{"compound": "LaAlGe (lanthanum aluminum germanide)", "space_group": "P6̄m2", "system": "using the LaGaGe cell parameters", "method": "GGA-PBE", "calculated E_gap [eV]": 0.00, "expt.": "unstrained LaAlGe (body-centred tetragonal, LaPtSi type, I41md): band gap 0 eV (metallic, no gap)"}
{"compound": "Ge₂N₂O", "space_group": "Cmc2₁", "method": "HSE06@PBE", "calculated E_gap [eV]": 4.29}
{"compound": "ferroelectric lithium niobate", "system": "+3% (0001) biaxial strain, out-of-plane dimension fixed", "method": "GGA-PBE", "calculated E_gap [eV]": 3.41, "expt.": "unstrained LiNbO3 (R3c): optical gap 3.78 eV"}
{"compound": "hcp Cd", "space_group": "P63/mmc", "system": "-3% biaxial strain in the (10-10) plane", "method": "GGA-PBEsol", "calculated E_gap [eV]": 0.00, "expt.": "unstrained Cd (P63/mmc): band gap 0 eV (a metal, no gap)"}
{"compound": "GaAl5As6", "space_group": "Cm", "system": "+1% uniaxial strain along [100]", "method": "GGA-PBE", "calculated E_gap [eV]": 1.09}
{"compound": "ordered In₀.₄Al₀.₆As₀.₈Sb₀.₂", "space_group": "R3m", "system": "uniaxial [112̄0] strain of +0.8%", "method": "GGA-PBE", "calculated E_gap [eV]": 0.31}
{"compound": "vacancy-ordered double perovskite cesium hexachlorostannate", "system": "uniaxial [001] strain of +1.6%", "method": "r2SCAN+D3(BJ)", "calculated E_gap [eV]": 3.10, "expt.": "unstrained Cs2SnCl6 (cubic vacancy-ordered perovskite, Fm-3m): optical gap 4.4 eV (powder, optical absorption)"}
{"compound": "InTe (indium monotelluride)", "space_group": "C2/m", "method": "revPBE+D3(BJ)", "remark": "doubtful: it relaxed to a cell whose proportions differ from the given one's by over 8%", "calculated E_gap [eV]": 0.00, "expt.": "InTe (I4/mcm): band gap 0.22 eV (polycrystal, optical absorption)"}
{"compound": "γ-triphosphorus pentanitride", "method": "SCAN", "calculated E_gap [eV]": 3.18, "expt.": "P3N5 (amorphous): optical gap 5.1 eV (film, approximate value)"}
{"compound": "SnO (tin monoxide)", "space_group": "Pmn2₁", "method": "HSE06@PBE", "calculated E_gap [eV]": 2.04, "expt.": "SnO (P4/nmm): band gap 0.7 eV (indirect, optical absorption)"}
{"compound": "ordered Sn₀.₅Si₀.₅O₂", "space_group": "P2", "system": "at a pressure of 3 GPa", "method": "GGA-PBEsol", "calculated E_gap [eV]": 2.22}
{"compound": "Zn2SSe", "space_group": "P3m1", "system": "+3% uniaxial strain along [11-20]", "method": "HSE06@PBE", "calculated E_gap [eV]": 2.35}
{"compound": "ZrNbC", "space_group": "P2/m", "method": "LDA", "calculated E_gap [eV]": 0.00}
{"compound": "Hf2Sn2TeS3Se4", "system": "sheet, +2% biaxial strain in its plane", "method": "HSE06@PBE", "calculated E_gap [eV]": 0.90}
{"compound": "rock-salt lithium hydride", "system": "uniaxial [111] strain of -1%", "method": "GGA-PBE", "calculated E_gap [eV]": 2.98}
{"compound": "1T-hafnium diselenide", "method": "optB88-vdW", "calculated E_gap [eV]": 0.59, "expt.": "band gap 1.0 eV (295 K, scanning tunnelling spectroscopy)"}
{"compound": "cubic CsPbCl3", "space_group": "Pm-3m", "method": "SCAN", "calculated E_gap [eV]": 2.30}
{"compound": "HfTa2Nb2Ge5", "space_group": "R3m", "method": "SCAN", "calculated E_gap [eV]": 0.00}
{"compound": "B20 manganese monosilicide", "system": "uniaxial [110] strain of -2.4%", "method": "GGA-PBEsol", "calculated E_gap [eV]": 0.00, "expt.": "unstrained MnSi (P213): band gap 0 eV (a metal, no gap)"}
{"compound": "B1 magnesium oxide", "method": "GW (G₀W₀@PBE)", "calculated E_gap [eV]": 7.22, "expt.": "band gap 7.5 eV (cubic)"}
{"compound": "zinc-blende beryllium sulfide", "space_group": "F4̄3m", "system": "uniaxial [001] strain of -0.75%", "method": "WC", "calculated E_gap [eV]": 2.88, "expt.": "unstrained BeS (F-43m): band gap 5.5 eV"}
{"compound": "ordered Li₂Si₀.₅Ge₀.₅O₃", "space_group": "Cm", "system": "uniaxial [001] strain of -1.2%", "method": "HSE06@PBE", "calculated E_gap [eV]": 6.10}
{"compound": "delafossite silver indium oxide", "system": "(101̄0)-plane biaxial strain: -3.6%", "method": "HSE06+D4", "calculated E_gap [eV]": 1.77, "expt.": "unstrained AgInO2 (3-layer polytype, R-3m): band gap 2.05 eV (powder, diffuse reflectance)"}
{"compound": "wurtzite zinc oxide", "space_group": "P6₃mc", "method": "r²SCAN", "calculated E_gap [eV]": 1.24, "expt.": "band gap 3.35 eV (wurtzite, 300 K, direct)"}
{"compound": "HfSnO₄", "space_group": "Cmmm", "method": "HSE", "calculated E_gap [eV]": 4.05}
{"compound": "TaCo2Al", "space_group": "P4/mmm", "system": "spins alternating (001) planes", "method": "GGA-PBEsol", "calculated E_gap [eV]": 0.00}
{"compound": "La₂PdCuSi₄", "space_group": "Amm2", "method": "GGA-PBE", "calculated E_gap [eV]": 0.00}
{"compound": "Sc₅AlN₆", "space_group": "C2/m", "method": "r²SCAN", "calculated E_gap [eV]": 0.56}
{"compound": "ordered Sc₀.₅Al₀.₅N", "space_group": "P4̄m2", "system": "using the GaAlN₂ cell parameters", "method": "AM05", "calculated E_gap [eV]": 1.81}
{"compound": "SiO₂ (silica)", "space_group": "C222₁", "system": "(001)-plane biaxial strain: -2%", "method": "HSE06@PBE", "calculated E_gap [eV]": 7.58, "expt.": "unstrained SiO2 (phase not stated): band gap 9.0 eV (300 K)"}
{"compound": "tetragonal perovskite lead titanate", "system": "(100)-plane biaxial strain: +1.5%", "method": "PBE0", "calculated E_gap [eV]": 3.62}
{"compound": "rutile SnO2", "space_group": "P42/mnm", "method": "PBE0@PBE", "calculated E_gap [eV]": 3.44, "expt.": "band gap 3.6 eV (bulk)"}